Simulation summary

We ran MACE-MPA-0 (machine-learned potential) on rock-salt magnesium selenide [#225] and found that its volume is 20.8 Å³/atom.
We ran PBE on HfNb$_2$O$_8$Zr [#10] (-1.5% strain applied along the [010] axis) and found that its volume is 10.7 Å³/atom.
We ran PET-OMAD-S+D3(BJ) (machine-learned potential) on CuAu-ordered Ga2AsSb [P-4m2] and found that its volume is 24.7 Å³/atom.
When S$_4$TiW [#74] (under 10 GPa) is calculated with GFN1-xTB (tight binding), the volume is 14.7 Å³/atom.
When Al$_2$GaGeMn$_2$ [#99] (-1.6% (001) biaxial strain) is calculated with MACE-MPA-0 (machine-learned potential), the volume is 14.6 Å³/atom.
We ran SevenNet-0 (machine-learned potential) on Br$_3$Li$_6$N [#225] (under 12 GPa) and found that its volume is 14.0 Å³/atom. As measured, Br3Li6N (Fm-3m) at ambient pressure has a volume of 17.59 Å³/atom (diffraction).
We ran r2SCAN on rock-salt scandium monophosphide [#225] and found that its volume is 18.9 Å³/atom. Experimentally, it has a volume of 18.74 Å³/atom (diffraction).
We ran RPBE on calcium titanium trioxide [#38] and found that its volume is 12.3 Å³/atom. Experimentally, CaTiO3 (Pnma) has a volume of 11.17 Å³/atom (diffraction).
When KOSeTi [#25] (-0.75% (100) biaxial strain) is calculated with PBEsol, the volume is 22.8 Å³/atom.
When AlSc6InN8 [C2/m] is calculated with PBEsol, the volume is 11.1 Å³/atom.
We ran MACE-MPA-0 (machine-learned potential) on Ga6P4SbAs [Pm] (-2.4% biaxial strain in the (001) plane) and found that its volume is 21.9 Å³/atom.
When tetragonal PbTiO3 [P4mm] (+1% biaxial strain in the (110) plane) is calculated with MACE-MPA-0 (machine-learned potential), the volume is 14.7 Å³/atom. In experiments on unstrained PbTiO3 (P4mm), the volume is 12.66 Å³/atom (90 K, diffraction).
We ran SevenNet-0 (machine-learned potential) on YIr2Si2 [I4/mmm] (at 6 GPa) and found that its volume is 16.1 Å³/atom. Experimentally, YIr2Si2 (P4/nmm) at ambient pressure has a volume of 16.12 Å³/atom (293 K, diffraction).
We ran PET-MAD-S 1.6 (machine-learned potential) on AlBAs2 [R3m] (+2.4% uniaxial strain along [1-100]) and found that its volume is 18.5 Å³/atom.
When AgMg$_2$Pd [#123] (+3.6% (110) biaxial strain) is calculated with r2SCAN, the volume is 17.6 Å³/atom.
When Cu$_3$InO$_7$Sr$_2$ [#47] (-1% strain applied along the [001] axis) is calculated with PBE, the volume is 12.6 Å³/atom.